Simulation summary

Rb4SnO4 (space group P-1), (110) surface; r2SCAN; γ$_{surf}$: 0.3 J/m2
BaZrO3 (space group Pm-3m); r²SCANh; calculated VBM–CBM gap: 4.6 eV [expt.: BaZrO3 (cubic perovskite, Pm-3m): band gap 4.8 eV (powder, UV-visible spectroscopy)]